Computed values

tetradymite-type Sb2Te2Se (space group R-3m) | AM05 | a 4.186 Å | lattice constant c 30.193 Å; vs measured: a = 4.188, c = 29.937 Å (tetradymite type)
MnP-type platinum monosilicide | PBE0 | a 5.620 Å | lattice constant b 3.569 Å | lattice constant c 5.954 Å; vs measured: a = 5.577, b = 3.587, c = 5.916 Å (diffraction, on the paper's own axes)